Computed values

[HLE16] BaFe2P2O8 in R-3, Sb substituting for P, 1 in 8: theoretical largest gap near EF = 1.595 eV, theoretical energy gap between occupied and unoccupied states = 0.210 eV [experiment: undoped BaFe2P2O8 (R-3): optical gap 1.5 eV (optical spectroscopy)]
[r²SCAN+D3(BJ)] monoclinic Mo2Ti2NbS10 in Cm, 2D form, 1 monolayer: average nearest-neighbor distance = 2.420 angstrom, vertical height h between the lowest and highest atoms = 3.146 angstrom, lattice constant a = 3.252 angstrom, b = 28.52 angstrom